Calculations on orthorhombic Al$_3$PAs$_2$ (space group Imm2) with r²SCAN+D3(BJ) yield a calculated largest E$_g$ near the Fermi energy of 1.817 eV and a calculated E$_{LUMO}$ − E$_{HOMO}$ of 1.817 eV.
With PET-MAD-S 1.6+D3(BJ) (machine-learned potential), we obtain for rhombohedral Bi$_4$TeSe$_5$ (space group R3m) a Voigt–Reuss–Hill shear modulus of 18.91 GPa, an aggregate Young's modulus Y (VRH) of 48.00 GPa and a ν$_H$ of 0.269.
Measurements on CoPdO2 (R-3m) find a work function of 7.8 eV (single crystal, (0001) face, scanning tunnelling microscopy). With DFT-PBEsol, we obtain for delafossite CoPdO$_2$ (11-20) (space group R-3m) (4.3-Å-thick slab) a vacuum work function of 4.68 eV.
With DFT-PBE, we obtain for tetragonal MoGeSi (space group I4mm) a bulk modulus K of 181 GPa.
With DFT (LDA), we obtain for a (001)-cut slab of VSr$_2$O$_4$ (~13 Å thick) a net spin moment of 0.11 μB per atom.
With DFT-PBEsol, we obtain for a neutral Va$_{Mn}$ center in tetragonal CoMnCaP$_2$ (space group I-4m2) (25 atoms per supercell, pure elements as reference) a ΔE$_f$ of 1.09 eV.
Calculations on orthorhombic NiCoSi$_4$ (space group Pmmn) with LAK yield a density of states N(E) averaged over approximately E$_F$ ± 0.4 eV of 0.177 states/eV per atom.
With GFN1-xTB (tight binding), we obtain for CuAu-ordered AlGaAs2 (space group P-4m2) an atomic volume of 22.8 Å³ per atom.